Calculated properties

compound	symmetry	system	theory	remark	result	observed
NbTiC	P4/nmm	-	DFT-HSE06	-	theoretical electronic band gap 0.00 eV	-
MgCdZn2O4	I-4m2	-	DFT-PBEsol	-	Hill-averaged shear modulus G_H 68.77 GPa; Hill Young's modulus E_H 181.3 GPa; C11 233.9 GPa; C12 117.2 GPa; C13 132.6 GPa	-
tetragonal Ti2Ru	I4/mmm	-	rev-vdW-DF2	-	theoretical electronic band gap 0.00 eV	-
La3CoSn	Pm-3m	-	DFT (LDA)	-	frequency of the lowest Γ-point optical mode (negative values denote imaginary frequencies) 58.20 cm⁻¹	-
tetragonal In2GaP3	I-4m2	under an applied pressure of 2 GPa	PBEsol0	-	theoretical electronic band gap 2.32 eV	-
tetragonal IrRh2Pt	I4/mmm	-	DFT-r2SCAN	-	a 3.839 Å; unit-cell parameter c 7.705 Å; crystal density 17.34 g/cm^3; average nearest-neighbor distance 2.715 Å	-
orthorhombic Hg2Zn3S2Te3	Imm2	-	PET-MAD-S 1.6 (machine-learned potential)	-	average volume per atom 27.3 Å3/atom	-
monoclinic BaSrAu2Si4P6	Pm	-	HISS	-	theoretical electronic band gap 1.56 eV	-
tetragonal FeCo4Ge3	P4/mmm	-	PBEsol+SOC	-	magnetic moment 0.83 Bohr magnetons per atom	-
monoclinic CsRbAuSb	P21/m	constrained to the CsRbAgSb lattice	DFT-PBEsol	without LO-TO splitting	highest optical phonon frequency at Γ 176 cm⁻¹	-
tetragonal La3Zn2Ge	P4/mmm	-	DFT-HSE06	-	theoretical electronic band gap 0.00 eV	-
monoclinic VWGe2Si2	C2/m	-	DFT-PBEsol	-	electron-phonon resistivity at 300 K 16.0 μΩ-cm	-
orthorhombic scandium digermanide	Cmcm	uniaxial [001] strain of +3.6%	PBEsol+SOC	-	theoretical electronic band gap 0.00 eV	unstrained ScGe2 (Cmcm): band gap 0 eV (a metal, no gap)
tetragonal Ga2AlAs3	I-4m2	under an applied pressure of 1 GPa	BEEF-vdW	-	average volume per atom 23.6 Å3/atom	-
CaAl2S4	I422	-	PET-MAD-S 1.6 (machine-learned potential)	-	average volume per atom 22.0 Å3/atom	-
rhombohedral VRuCoSi3	R3m	under biaxial strain of +1% in the (0001) plane	AM05	-	density of states within about 0.2 eV of the Fermi energy 0.755 states/eV per atom	-